DFT results

When P2 Se6 Sn2 in P2<sub>1</sub>/c, no. 14 is calculated with PBE0, the enthalpy of formation is -0.28 eV per atom.

When shandite Co<sub>3</sub>Sn<sub>2</sub>S<sub>2</sub> is calculated with r²SCAN+rVV10, the cohesive energy is 4.33 eV per atom.

We ran optB86b-vdW on Cl4 Cs2 Hg1 in Pnma, no. 62 and found that its atomic volume is 34.7 Å3/atom. When it is measured, the volume is 35.38 Å³/atom (diffraction).

When Ce3Al in P63/mmc is calculated with r2SCAN, the cohesive energy is 4.09 eV per atom.

When Cl4 Cs2 Cu1 in Pnma, no. 62 is calculated with HSEsol, the atomic volume is 32.1 Å3/atom. In experiments on it, the volume is 32.85 Å³/atom (diffraction).

We ran PBE on Ba2 Cu1 O6 Te1 in C2/m, no. 12 (remark: it relaxed far from the starting structure) and found that its calculated minimum direct band gap is 0.85 eV.

When Heusler Co<sub>2</sub>FeGe is calculated with PBE+D3, the atomic volume is 11.4 Å3/atom.

We ran PBEsol on orthorhombic GeS2 in Fdd2 and found that its atomic volume is 26.1 Å3/atom. As measured, it has a volume of 24.82 Å³/atom (diffraction).